Simulation summary

[HSE06@PBE] LaLuO3 (Pnma, orthorhombic), -2.4% (100) biaxial strain (remark: doubtful: a single step from semilocal orbitals may not be sound here): calculated energy band gap = 7.43 eV; vs expt.: LaLuO3 (Pnma): optical gap = 5.6 eV (at an unstated temperature, on a single crystal)
[hybrid DFT (HSE06)] AlIn3S4 (C2/m, monoclinic), ordered, space group Cm, 0% unlike pairs: calculated energy band gap = 2.07 eV
[SCAN] InVO4 (Cmcm), at 15 GPa: calculated energy band gap = 2.37 eV
[r2SCAN+rVV10] MoPt4S6Se4 (P3m1, trigonal): calculated energy band gap = 0.00 eV
[hybrid DFT (HSE06)] Mg4Pt2GaSn (P-6m2, hexagonal), uniaxial [1-100] strain of +1%: calculated energy band gap = 0.00 eV
[PBEsol+SOC] Tl4IrS4 (C2/m, monoclinic): calculated energy band gap = 0.00 eV
[r2SCAN+SOC] Ti2O (P42/mnm): calculated energy band gap = 0.00 eV
[hybrid DFT (HSE06)] CuSn2As3 (Cc, monoclinic), [100], [010] shear strain component = +4.5% (remark: doubtful: the k-points may have missed a band edge, or a crossing of bands): calculated energy band gap = 0.20 eV
[LAK] Ti2MoN3 (Immm), at 12 GPa: calculated energy band gap = 0.00 eV
[WC] Ru3Ni (P4/mmm, tetragonal): calculated energy band gap = 0.00 eV
[DFT (r2SCAN)] CsIF2 (R-3m, rhombohedral): calculated energy band gap = 3.00 eV
[PBE0-1/3] CaSbTe3 (R-3, rhombohedral): calculated energy band gap = 2.58 eV
[hybrid DFT (HSE06)] Rb2CaMgSb2 (Ima2, orthorhombic): calculated energy band gap = 1.87 eV
[LMBJ] alpha-CF4, under 0.5 GPa pressure: calculated energy band gap = 16.56 eV
[rev-vdW-DF2] VPtSe3Te (Cm, monoclinic): calculated energy band gap = 0.00 eV
[hybrid DFT (HSE06)] Y5Ti3N8 (R-3m), -0.8% uniaxial strain along [1-100]: calculated energy band gap = 0.00 eV
[DD-RSH-CAM+SOC] Ag2B2S2TeSe (C2, monoclinic): calculated energy band gap = 2.13 eV
[hybrid DFT (HSE06)] PbSn2S3 (P-3m1, trigonal), uniaxial [1-100] strain of -0.75%: calculated energy band gap = 0.00 eV
[r2SCAN+D3(BJ)-ATM] Hf3AuN (Pm-3m, cubic): calculated energy band gap = 0.00 eV
[HISS] TaMo2B2 (P4/mbm), +0.8% biaxial strain in the (001) plane: calculated energy band gap = 0.00 eV
[revM06] Cs2TlBiCl6 (Fm-3m, cubic): calculated energy band gap = 4.24 eV
[HSE12s] Sn4Se3Te, atomically thin sheet, +1.5% equibiaxial in-plane strain: calculated energy band gap = 1.54 eV
[DFT (PBEsol)] Sr2Ag2SeTeF2 (Cmm2): calculated energy band gap = 1.11 eV
[OFR2] InGa5AsSb5 (P3m1, trigonal), keeping the InAl5AsSb5 lattice (remark: doubtful: the gap is so narrow that the bands may be crossed or inverted): calculated energy band gap = 0.02 eV
[DFT (r2SCAN)] WNi8 (I4/mmm, tetragonal), uniaxial [100] strain of -1.2%: calculated energy band gap = 0.00 eV
[DFT (PBEsol)] Sr2Rh4NiBi3 (P-4m2, tetragonal): calculated energy band gap = 0.00 eV
[DFT-LDA] AsSb5 (Cm), -0.8% biaxial strain in the (001) plane: calculated energy band gap = 0.00 eV
[DFT (PBEsol)] L21 FeCo2Ge, +2% (001) biaxial strain: calculated energy band gap = 0.00 eV
[DFT (PBEsol)] Hf2Rh (I4/mmm), on the lattice of Ti2Rh: calculated energy band gap = 0.00 eV; vs expt.: unstrained Hf2Rh (Ti2Ni type, Fd-3m): band gap = 0 eV (a metal, no gap)
[LAK] SrPtPb (P213, cubic): calculated energy band gap = 0.00 eV
[r2SCAN+rVV10] MoMnAs (P42/mmc, tetragonal): calculated energy band gap = 0.00 eV
[SOGGA11] CoNi5 (P2/m, monoclinic), +1.5% (100) biaxial strain: calculated energy band gap = 0.00 eV